Computed values

GGA-PBE predicts that Ag2PdSn [Pm] (+0.8% strain applied along the [100] axis) has a mean atomic volume of 18.3 A^3/atom.
PET-MAD-S 1.6+D3(BJ) (machine-learned potential) predicts that InAl2N3 [P63mc] (+2.25% shear, axes [1-100] and [0001]) has a strain energy of 1.465 meV atom⁻¹ and a τ_shear of 1.727 GPa.
LDA gives Co2SSb2O [Pm] (+1.5% biaxial strain in the (010) plane) (remark: doubtful) a D(E) averaged from about 0.2 eV below to about 0.2 eV above EF of 0.272 states/eV per atom.
GGA-PBEsol predicts that Au3Ag3Sn2 [Pmm2] (pressure: 5 GPa) has a mean atomic volume of 18.0 A^3/atom.
LDA predicts that PbHgS2 [R-3m] has a mean atomic volume of 22.1 A^3/atom.
PBE+D3(BJ) predicts that MoPtS4 [P-3m1] has a mean atomic volume of 17.5 A^3/atom.
GGA-PBEsol predicts that α-trigermanium tetranitride (biaxially strained by -0.8% in the (0001) plane) has a me* of 0.25 m0.
r²SCAN gives D023 hafnium trialuminide [I4/mmm] (biaxially strained by +1% in the (110) plane) a lattice strain perpendicular to the (110) planes of -0.329 %.
r²SCAN predicts that NbWCN [P3m1] has a mean atomic volume of 10.8 A^3/atom.
GGA-PBE gives neodymium monoselenide (NdSe) [Fm-3m] (fixed NdTe cell) (remark: doubtful) a D(E) averaged from about 0.2 eV below to about 0.2 eV above EF of 2.840 states/eV per atom.
GGA-PBEsol gives a sheet of As4Se4BrClI2 (+2.25% uniaxial strain along a shortest lattice vector, other dimensions held) a hole conductivity effective mass (directional harmonic mean) of 1.110 m0, a strain energy of 2.511 meV atom⁻¹ and an in-plane uniaxial stress (+ tensile, − compressive) of 1.261 N/m.
LDA gives Co4Al3Fe [Im-3m] a magnetization M of 0.62 μ_B/atom.
LDA gives Mo2CoNi [Pmmm] a D(E) averaged from about 0.2 eV below to about 0.2 eV above EF of 0.760 states/eV per atom.
PBE0@PBE gives a two-dimensional (2D) nanosheet of ZnGeCl6 an E_vac − E_CBM of 4.54 eV.
GGA-PBE predicts that SiSb [P63/mmc] (remark: doubtful) has a D(E) averaged from about 0.2 eV below to about 0.2 eV above EF of 0.154 states/eV per atom and a mean carrier speed at the Fermi energy of 5.956 10⁵ m/s.
HSE06@PBE predicts that ordered Sn0.25Ge0.75Se [Pm] (+1.12% shear, axes [010] and [001]) has a calculated Eg (direct) of 1.308 eV.
MACE-MPA-0 (machine-learned potential) predicts that PtNi3GeSi3 [Pm] (biaxially strained by +2% in the (001) plane) has a strain energy of 6.930 meV atom⁻¹ and a mean in-plane stress σ∥ (positive = tensile) of 4.038 GPa.
GW (G₀W₀@PBEsol) gives ordered PbS0.5Se0.5 [R-3m] a calculated Eg (direct) of 0.617 eV. Experiment gives PbS0.5Se0.5 (alloy, Fm-3m) a band gap of 0.33 eV (300 K).
PBE+U predicts that Gd6Ni13Cd4 [Im-3m] has an E_form of -0.29 eV atom⁻¹.
GGA-PBEsol predicts that Cu6S4SeTe [P3m1] has an E_form of -0.15 eV atom⁻¹.
r²SCAN gives Nd2CuO4 [Fmmm] a magnetization M of 0.00 μ_B/atom.
GGA-PBEsol gives ordered Ga0.75Al0.25As [Pmm2] (biaxially strained by +2% in the (100) plane) (remark: without LO-TO splitting) a highest-frequency Γ mode without LO–TO splitting of 351 cm-1.
PBE+D3 gives Sb2STe2 [R3m] (at 3 GPa) a calculated Eg (direct) of 0.218 eV.
GGA-PBEsol gives VTaC2 [R-3m] a mean atomic volume of 9.9 A^3/atom.